DFT results

Ni3Al (I4/mmm, #139) was studied in r²SCAN, where its maximum local magnetic moment equals 0.40 μB, its magnetisation μ0M equals 0.21 T, its Fermi-level spin polarization magnitude equals 71 % and its FM stabilisation energy against the most favourable competing order equals 5 meV per magnetic atom. When Ni3Al (Pm-3m) is measured, the saturation moment per atom is 0.0563 μB (magnetization measurement). When Ni3Al (cubic Cu3Au type (L1_2), Pm-3m) is measured, the ordered moment is 0.075 μB (for Ni, magnetisation).
Within r²SCAN, Mo2Mn4ZnAl (R-3m, #166) is found to have a net magnetic moment μ of 1.4 μ_B/atom.
Within r²SCAN, ZrMnP (Pnma) (remark: the magnetic order is undecided) is found to have a net magnetic moment μ of 0.7 μ_B/atom. Measurements on it find a net moment of 0.633 μB/atom (at 50 K, by magnetometry, on a single crystal).
Within a fit to the RPA's screening (on r²SCAN's bands), Mg(ClO4)2·4H2O (C2/m, #12) is found to have a range-separation parameter μ of 1.40 Å⁻¹.
Within HSE06, Tl3O3F (Pm, #6) is found to have a theoretical direct gap Eg^dir of 1.38 eV.
Within r²SCAN, GeSi3O8 (P-4, #81) is found to have a net magnetic moment μ of 0.0 μ_B/atom.
AgBiS2 (P3121, #152) was studied in r²SCAN, where its average volume per atom equals 23 A^3/atom. In the lab, AgBiS2 (P-3m1) shows a volume of 22.79 Å³/atom (diffraction).
Within r²SCAN, Ba3HfRe2O9 (P4/mmm, #123) is found to have a net magnetic moment μ of 0.0 μ_B/atom.
Be6SiC4 (P-42m, #111) was studied in r²SCAN, where its average volume per atom equals 8 A^3/atom.
MgAs4 (P21/c, #14) was studied in r²SCAN+rVV10, where its E_form equals -0.3 eV/atom. When MgAs4 (P41212) is measured, the formation enthalpy is -126 kJ/mol (298 K).
Within HSE06, BeAl2S4 (Pc, #7) is found to have a theoretical VBM–CBM gap of 4.5 eV.
Within r²SCAN+rVV10, HfFeRu4Ge2 (R-3m, #166) is found to have a density ρ of 11.62 g/cc, an energy relative to the most stable decomposition products of 14 meV per atom, a cohesive energy per atom of 6.28 eV/atom and a density of states at the Fermi level of 0.24 per eV per atom.
Within PBEsol, CaRh3B2 (P6/mmm, #191) is found to have a constant-volume pressure rise per kelvin at room temperature from DFT-PBEsol of 5.13 MPa/K.
Within r²SCAN+rVV10, AgBr2 (P-3m1, #164) is found to have a maximum local magnetic moment of 0.31 μB, a magnetisation μ0M of 0.15 T, a Fermi-level spin polarization magnitude of 92 % and a FM stabilisation energy against the most favourable competing order of 26 meV per magnetic atom.
Within r²SCAN+U, La2MnGeO6 (Pn-3, #201) is found to have a theoretical VBM–CBM gap of 2.4 eV.
Within r²SCAN, NaLaS2 (I41/amd, #141) is found to have a density ρ of 3.67 g/cc and a cohesive energy per atom of 4.86 eV/atom.
Within PBE, Mn3Ni4Cu2Al3 (Immm, #71) is found to have a maximum local magnetic moment of 3.30 μB, a magnetisation μ0M of 0.91 T, a Fermi-level spin polarization magnitude of 24 % and a FM stabilisation energy against the most favourable competing order of 72 meV per magnetic atom.
BaIr2SnGe (P4/nmm, #129) was studied in r²SCAN, where its net magnetic moment μ equals 0.0 μ_B/atom.
CoTa2O6 (P42/mnm, #136) was studied in r²SCAN+U, where its density ρ equals 8.31 g/cc and its energy relative to the most stable decomposition products equals -42 meV per atom.
Within r²SCAN, 211 MAX phase Ta2AlC is found to have an average volume per atom of 14 A^3/atom.
Ba2AcTaO6 (C2/m, #12) was studied in G0W0 with the Bethe-Salpeter equation (from r²SCAN), where its lowest zero-momentum exciton energy EX (G0W0/BSE) equals 5.10 eV and its theoretical exciton binding energy included in the optical gap equals 0.64 eV.
orthorhombic Sb2Se3 (Pnma, #62) was studied in HSE06, where its theoretical VBM–CBM gap equals 1.4 eV. Experimentally, it has a band gap of 1.2 eV (orthorhombic).
Within r²SCAN, YIr4B4 (P42/nmc) is found to have an E_form of -0.6 eV/atom.
AcAuAl2 (Cmcm, #63) was studied in r²SCAN, where its theoretical VBM–CBM gap equals 0.0 eV.